Calculated properties

Q: What does DFT-LDA give for orthorhombic Ba₂Sn (Pnma, orthorhombic)?
A: The theoretical bandgap energy is 0.00 eV.

Q: What does HSE06@PBE give for the (100) surface of HfO2 (Pca21) (7.8 Å film) (remark: doubtful: a label or description may not fit the structure that was computed)?
A: The theoretical bandgap energy is 5.92 eV.
In experiments on bulk HfO2 (monoclinic, P21/c), the band gap is 5.7 eV.

Task: estimate the DFT (PBE) result for AgCuAu2Sn2 (Immm).
Answer: theoretical bandgap energy 0.00 eV

Task: estimate the DFT (PBEsol) result for the (110) surface of AlN (Fm-3m) (5.7 Å film).
Answer: theoretical bandgap energy 0.80 eV
Measurements on bulk AlN (P63mc) find a band gap of 6.0 eV (direct).

Task: estimate the PW91 result for orthorhombic titanium monosilicide (Cmmm, orthorhombic).
Answer: theoretical bandgap energy 0.00 eV
Experiment gives TiSi (Pnma) a band gap of 0 eV (metallic, no gap).

Task: estimate the HSE06@PBE result for cadmium telluride.
Answer: theoretical bandgap energy 1.46 eV
Experimentally, it has a band gap of 1.49 eV (zincblende, 298 K, direct).

Q: What does HSE06@PBE give for the (100) facet of tetragonal MgPbO₂ (P4/nmm, tetragonal) (4.0 Å thin film)?
A: The theoretical bandgap energy is 2.79 eV.

Q: What does DFT-LDA give for the (112̄0) facet of rhombohedral CdZnSe₂ (R3m, rhombohedral) (6.1 Å thin film)?
A: The theoretical bandgap energy is 1.57 eV.
In the lab, bulk CdZnSe2 (alloy, F-43m) shows a band gap of 2.1 eV (experimental value quoted from Adachi's 2009 compilation).

Task: estimate the DFT (PBEsol) result for monoclinic Si₃GeC₂ (Cc, monoclinic).
Answer: theoretical bandgap energy 0.00 eV

Task: estimate the HSE06 hybrid DFT result for the (100) surface of In2AlSb2As (Imm2) (8.8 Å film).
Answer: theoretical bandgap energy 1.39 eV

Task: estimate the B3LYP+D3(BJ) result for rhombohedral CdIn₄As₄Se (R3m, rhombohedral).
Answer: theoretical bandgap energy 0.33 eV

Q: What does LDA (VWN) give for orthorhombic molybdenum tetraboride (Immm, orthorhombic)?
A: The theoretical bandgap energy is 0.00 eV.